DFT results

## FeSiB [C2/m]
r2SCAN meta-GGA results
hyperbolic window width ΔE: 0.00 eV
CIE 1976 a,b chroma: 2
L* colour parameter: 75.8
CIELAB red–green component: 0.00
b* value: 1
smallest principal value of ħω_p: 0.78 eV

## Ti2Pd2Au [Cmcm]
r2SCAN meta-GGA results
formation enthalpy: -0.58 eV/atom

## GeCl [R-3m]
r2SCAN+D4 results
remark: without LO-TO splitting
top zone-centre optical mode: 422 cm-1

## AgAlO2 [Pna21]
r2SCAN meta-GGA results
computed band gap: 1.28 eV
measured: band gap 2.95 eV (orthorhombic β)

## CaZn2As2 [P-3m1]
PBEsol, with HSE06's band energies results
percentage of n-type resistivity due to acoustic-phonon scattering, rounded to the nearest 5%: 15 %
momentum relaxation time τm of electrons: 29 fs
mobility of electrons along the most favourable axis, calculated with full matrix elements: 280 cm²/Vs
abs(S) at ne = 10¹⁸ cm⁻³ (same model): 440 uV/K
conduction-band density-of-states mass from the HSE06 band structure: 0.68 m₀
ab-plane electron mobility μe for tetragonal, trigonal or hexagonal symmetry: 280 cm²/Vs

## Ga3AlP4 [P-43m]
DD-r2SCANH with spin-orbit coupling results
Eg^dir − Eg (DD-r2SCANH): 0.04 eV

## Pa3Au4Zn2 (112) [C2/m]
r2SCAN+rVV10 results
surface energy per unit area: 1.69 J m⁻²

## SrCu2O2 [I41/amd]
HSE06 hybrid DFT results
computed minimum direct band gap: 3.19 eV
computed SOC-corrected band gap: 3.14 eV
measured: band gap 3.3 eV

## Ca2V3O8 [C2/m]
HSE06, on the structure from r2SCAN+U, of the electrons alone, at long wavelengths results
n_HSE06: 2.082
optical birefringence from the HSE06 hybrid functional: 0.389

## RbAgPS3 (310) [C2/m]
r2SCAN meta-GGA results
surface energy per unit area: 0.19 J m⁻²

## Tb2SeS [I41/amd]
r2SCAN meta-GGA results
remark: 4f moments left out
net magnetization: 0.00 μ_B/atom

## InAlSb2 [P-4m2]
AMSET without the carriers' screening of phonons (r2SCAN's bands fitted to HSE06's, with spin-orbit coupling) results
n-type Seebeck coefficient S (10¹⁹ cm⁻³, 900 K, AMSET): -305 uV/K
inverse electron lifetime due to polar phonons in the impurity-free crystal at 900 K: 26.9 per ps

## AuTl8 [I4/mmm], (310) surface
DFT (PBEsol) results
workfunction: 3.68 eV

## Sr2SiO4 [Cmc21]
r2SCAN0 results
volume per atom: 12.3 Å³ per atom

## CdGa4As4S [R3m]
r2SCANh results
volume per atom: 23.1 Å³ per atom

## caesium hexachlororuthenate(IV) (Cs2RuCl6) [Fm-3m]
r2SCAN+rVV10 results
volume per atom: 28.8 Å³ per atom

## Mg2InSbN4 [Pmn21]
Boltzmann equation in r2SCAN results
off-diagonal fraction κOD/κL at 300 K (BTE, r2SCAN): 0.24 %
ratio of maximum to minimum directional lattice thermal conductivity at 300 K from the Boltzmann transport equation with the r2SCAN functional: 1.64
lowest principal lattice thermal conductivity at 300 K from the phonon Boltzmann equation with r2SCAN force constants: 37.26 W/m-K
mean ratio of phonon line width to phonon frequency at 300 K (DFT-BTE, r2SCAN): 0.42 %
r²SCAN-calculated mean κph at 300 K: 48.8 W/m-K

## Cu3InTe4 [P-4m2], temperature: 300
HSE06 hybrid DFT results
Γ_4ph/Γ_total of heat-carrying modes (300 K, BTE, HSE06): 19.7 %
phonon MFP at 50% of cumulative κL at 300 K from the HSE06 Boltzmann transport equation: 25.6 nm

## Y2SiTe [R-3m], temperature: 300, grain: 1
Boltzmann equation in r2SCAN+rVV10 results
remark: without scattering by electrons; metallic, and in good metals electrons carry most of the heat; the lattice part leaves out scattering by electrons, so may be too high
direction-averaged lattice contribution to the thermal conductivity at 300 K from Boltzmann transport theory at the r2SCAN level: 15.10 W/m-K
lowest principal lattice thermal conductivity at 300 K from the phonon Boltzmann equation with r2SCAN force constants: 14.69 W/m-K
ratio of maximum to minimum directional lattice thermal conductivity at 300 K from the Boltzmann transport equation with the r2SCAN functional: 1.08
direction-averaged κL (r2SCAN, phonon BTE, 300 K, grain size 1 nm): 0.640 W/m-K

## Sr7In3N2 (151) [Cmmm]
DFT (PBEsol) results
workfunction: 3.14 eV

## defect chalcopyrite cadmium gallium telluride
Boltzmann equation in r2SCAN results
off-diagonal fraction κOD/κL at 300 K (BTE, r2SCAN): 1.10 %
ratio of maximum to minimum directional lattice thermal conductivity at 300 K from the Boltzmann transport equation with the r2SCAN functional: 1.19
lowest principal lattice thermal conductivity at 300 K from the phonon Boltzmann equation with r2SCAN force constants: 3.39 W/m-K
mean ratio of phonon line width to phonon frequency at 300 K (DFT-BTE, r2SCAN): 0.99 %
direction-averaged lattice contribution to the thermal conductivity at 300 K from Boltzmann transport theory at the r2SCAN level: 3.60 W/m-K
isotropically averaged lattice contribution to the thermal conductivity for a crystallite size of 20 nm at 300 K (DFT, r2SCAN): 0.982 W/m-K

## stannite Cu2ZnSiTe4
DD-RSH-CAM with spin-orbit coupling results
computed band gap: 0.95 eV
measured: band gap 1.47 eV (stannite, 300 K, direct)

## cubic double perovskite barium magnesium tungstate (111)
r2SCAN meta-GGA results
surface energy per unit area: 1.24 J m⁻²

## Ag2S [Cmcm]
HSEsol results
computed minimum direct band gap: 1.98 eV
computed SOC-corrected band gap: 1.95 eV
mass density: 6.70 g/cm3
measured: Ag2S (P21/c): band gap 1.03 eV; Ag2S (acanthite, P21/c): density 7.2 g/cm³ (printed as specific gravity); Ag2S (α): band gap 1.0 eV (approximate)